First-principles data

Crystal & Space group & System & Method & Remark & Result & measured \\
\hline
tetragonal GaCuAg & I4mm, #107 & - & MS2 & - & near-Fermi-level density of states (DOS, window half-width ≈ 0.2 eV) 0.236 states/eV per atom; mean magnitude of the group velocity on the Fermi surface 11.41 10⁵ m/s & - \\
tetragonal Ni2BaGeSi & I4mm, #107 & - & LAK & - & near-Fermi-level density of states (DOS, window half-width ≈ 0.2 eV) 0.526 states/eV per atom & - \\
rhombohedral Hg2AsI & R3m, #160 & (0001) biaxial strain, ε = +1.6% & GGA-PBE & - & near-Fermi-level density of states (DOS, window half-width ≈ 0.2 eV) 0.079 states/eV per atom; strain energy 3.961 meV/atom; mean in-plane stress σ∥ (positive = tensile) 1.035 GPa & - \\
hexagonal TiCsBr3 & P63/mmc, #194 & - & PW91 & - & near-Fermi-level density of states (DOS, window half-width ≈ 0.2 eV) 0.595 states/eV per atom; spin polarization near the Fermi level 81.89 % & - \\
hcp Ag & - & +3% biaxial strain in (0001), no Poisson relaxation & GGA-PBE & - & near-Fermi-level density of states (DOS, window half-width ≈ 0.2 eV) 0.292 states/eV per atom; mean magnitude of the group velocity on the Fermi surface 12.97 10⁵ m/s & - \\
trigonal CrTi2N3 & P-3m1, #164 & - & LDA & - & near-Fermi-level density of states (DOS, window half-width ≈ 0.2 eV) 0.524 states/eV per atom; spin polarization near the Fermi level 19.60 %; largest atomic spin magnetic moment 1.790 μB & - \\
WMo5 & C2/m & - & GGA-PBEsol & - & near-Fermi-level density of states (DOS, window half-width ≈ 0.2 eV) 0.577 states/eV per atom & - \\
rhombohedral Ta4ZrC5 & R-3m, #166 & +2.4% [0001] uniaxial strain & GGA-PBEsol & - & near-Fermi-level density of states (DOS, window half-width ≈ 0.2 eV) 0.291 states/eV per atom; strain energy 8.661 meV/atom; longitudinal stress in uniaxial tension (+) or compression (−) 10.36 GPa & - \\
MoSnSe4 & P-6m2 & - & LDA & - & near-Fermi-level density of states (DOS, window half-width ≈ 0.2 eV) 0.336 states/eV per atom & - \\
cubic NbWCdKO6 & F-43m, #216 & - & r²SCAN & - & near-Fermi-level density of states (DOS, window half-width ≈ 0.2 eV) 0.285 states/eV per atom & - \\
ZrSnS2Te2 & - & two-dimensional crystal, -0.75% in-plane biaxial strain & WC & - & near-Fermi-level density of states (DOS, window half-width ≈ 0.2 eV) 0.264 states/eV per atom; strain energy 1.192 meV/atom; average in-plane stress (tensile positive) -0.560 N/m & - \\
trigonal NbLuTe2 & P-3m1, #164 & - & GGA-PBEsol & - & near-Fermi-level density of states (DOS, window half-width ≈ 0.2 eV) 0.460 states/eV per atom; mean magnitude of the group velocity on the Fermi surface 3.061 10⁵ m/s & - \\
cubic InIr & Pm-3m, #221 & +3% biaxial strain in (001), no Poisson relaxation & GGA-PBE & - & near-Fermi-level density of states (DOS, window half-width ≈ 0.2 eV) 0.605 states/eV per atom; mean magnitude of the group velocity on the Fermi surface 3.366 10⁵ m/s; strain energy 29.41 meV/atom; mean in-plane stress σ∥ (positive = tensile) 8.676 GPa & - \\
tetragonal Co2Ru & I4/mcm, #140 & - & r²SCAN & - & near-Fermi-level density of states (DOS, window half-width ≈ 0.2 eV) 0.685 states/eV per atom; spin polarization near the Fermi level -9.65 %; largest atomic spin magnetic moment 1.937 μB & - \\
cubic LaCoO3 & Pm-3m & at 7.5 GPa & LDA & doubtful: the result may owe much to the strain of another method's geometry & near-Fermi-level density of states (DOS, window half-width ≈ 0.2 eV) 0.841 states/eV per atom; spin polarization near the Fermi level -80.00 %; largest atomic spin magnetic moment 1.225 μB & - \\
A15 BiNb3 & - & - & SCAN & doubtful & near-Fermi-level density of states (DOS, window half-width ≈ 0.2 eV) 0.361 states/eV per atom & - \\
hexagonal Co3Zr3Ge2Si & P-6, #174 & - & GGA-PBE & - & near-Fermi-level density of states (DOS, window half-width ≈ 0.2 eV) 0.684 states/eV per atom; spin polarization near the Fermi level 8.51 %; largest atomic spin magnetic moment 0.246 μB & - \\
orthorhombic TaSrP2Br & Ima2, #46 & cell parameters taken from SrTaP2Cl & GGA-PBEsol & - & near-Fermi-level density of states (DOS, window half-width ≈ 0.2 eV) 0.203 states/eV per atom & - \\
trigonal AuInSb2 & P3m1, #156 & - & GGA-PBEsol & - & near-Fermi-level density of states (DOS, window half-width ≈ 0.2 eV) 0.535 states/eV per atom; mean magnitude of the group velocity on the Fermi surface 6.475 10⁵ m/s; elastic stiffness c11 46.55 GPa; elastic stiffness c12 46.02 GPa; elastic stiffness c13 50.98 GPa; elastic stiffness c33 94.34 GPa & - \\
Si & Pm-3m & +1% biaxial strain in the (111) plane & GFN1-xTB (tight binding) & - & near-Fermi-level density of states (DOS, window half-width ≈ 0.2 eV) 0.635 states/eV per atom; mean magnitude of the group velocity on the Fermi surface 8.017 10⁵ m/s; strain energy 2.411 meV/atom; mean in-plane stress σ∥ (positive = tensile) 2.066 GPa & - \\
cubic RuAl2 & Fm-3m, #225 & - & PBEsol+SOC & - & near-Fermi-level density of states (DOS, window half-width ≈ 0.2 eV) 0.402 states/eV per atom; mean magnitude of the group velocity on the Fermi surface 7.737 10⁵ m/s & - \\
fluorite-type CuAl2 & - & (111) biaxial strain, ε = +1% & WC & - & near-Fermi-level density of states (DOS, window half-width ≈ 0.2 eV) 0.284 states/eV per atom; mean magnitude of the group velocity on the Fermi surface 11.26 10⁵ m/s & - \\
YNi3 & Pm-3m & - & r2SCAN+rVV10 & - & near-Fermi-level density of states (DOS, window half-width ≈ 0.2 eV) 0.713 states/eV per atom; mean magnitude of the group velocity on the Fermi surface 2.769 10⁵ m/s; largest atomic spin magnetic moment 0.214 μB & YNi3 (R-3m): ordered moment 0.057 μB (for Ni, neutron diffraction) \\
tetragonal TiFeLa2O6 & P4/mmm, #123 & - & GGA-PBEsol & - & near-Fermi-level density of states (DOS, window half-width ≈ 0.2 eV) 0.395 states/eV per atom; spin polarization near the Fermi level -59.56 % & - \\
hexagonal CdSnTe2 & P-6m2, #187 & 6 GPa & rev-vdW-DF2 & - & near-Fermi-level density of states (DOS, window half-width ≈ 0.2 eV) 0.440 states/eV per atom & - \\
orthorhombic SnIn & Cmme, #67 & 0.5 GPa & r²SCAN & - & near-Fermi-level density of states (DOS, window half-width ≈ 0.2 eV) 0.441 states/eV per atom; mean magnitude of the group velocity on the Fermi surface 11.08 10⁵ m/s & - \\
trigonal ordered In0.5Ga0.5AlSe3 & P-3m1, #164 & - & GGA-PBE & - & near-Fermi-level density of states (DOS, window half-width ≈ 0.2 eV) 0.351 states/eV per atom & - \\
SrCd2Sb2 & P-3m1 & - & GGA-PBE & doubtful & near-Fermi-level density of states (DOS, window half-width ≈ 0.2 eV) 0.030 states/eV per atom & - \\
TaNbCN & P3m1 & - & GGA-PBEsol & - & near-Fermi-level density of states (DOS, window half-width ≈ 0.2 eV) 0.500 states/eV per atom; mean magnitude of the group velocity on the Fermi surface 3.778 10⁵ m/s; VRH shear modulus G 195.3 GPa; isotropic Young's modulus in the Voigt–Reuss–Hill (VRH) scheme 487.3 GPa; elastic stiffness c11 575.1 GPa; elastic stiffness c12 204.7 GPa & - \\
tetragonal Ni2PrB2C & I4/mmm, #139 & +2.4% biaxial strain in (110), no Poisson relaxation & GGA-PBEsol & doubtful: the cells may be in different spin or electronic states, so their differences needn't come from the stated change & near-Fermi-level density of states (DOS, window half-width ≈ 0.2 eV) 1.614 states/eV per atom; spin polarization near the Fermi level 70.87 %; largest atomic spin magnetic moment 1.774 μB; strain energy 14.51 meV/atom & - \\
orthorhombic ZnB4Pb & Pmmm, #47 & - & GGA-PBEsol & - & near-Fermi-level density of states (DOS, window half-width ≈ 0.2 eV) 0.253 states/eV per atom & - \\
Cd3Zn5 & Pmm2 & - & r²SCAN & - & near-Fermi-level density of states (DOS, window half-width ≈ 0.2 eV) 0.243 states/eV per atom & - \\